DFT results

Crystal & Symmetry & Theory & Result & observed \\
\hline
In$_3$NaP$_2$S$_2$ & P$\bar{4}$m2, no. 115 & HSE & density ρ 3.880 g/cm3; mean nearest-neighbour distance 2.549 Å; unit cell dimension a 4.121 Å; c 12.44 Å; mean distance between the sulfur site and the 4 closest atoms 2.627 Å & - \\
Er$_3$InN & Pm$\bar{3}$m, no. 221 & GGA-PBEsol & density ρ 9.723 g/cm3; mean nearest-neighbour distance 2.576 Å; unit cell dimension a 4.758 Å; mean distance between the nitrogen site and the 6 closest atoms 2.379 Å & a = 4.737 Å (diffraction) \\
Ga$_3$SbSe$_4$Te$_2$ & Cm, no. 8 & HSE & density ρ 4.921 g/cm3; mean nearest-neighbour distance 2.460 Å; unit cell dimension a 13.53 Å; cell length b 3.986 Å; c 13.20 Å; interaxial angle β in the conventional cell 121.2 deg & - \\
BaCa$_3$Te$_5$Zn & Cm, no. 8 & GGA-PBEsol & density ρ 4.978 g/cm3; mean nearest-neighbour distance 2.999 Å; unit cell dimension a 14.78 Å; cell length b 4.396 Å; c 11.18 Å; interaxial angle β in the conventional cell 118.0 deg & - \\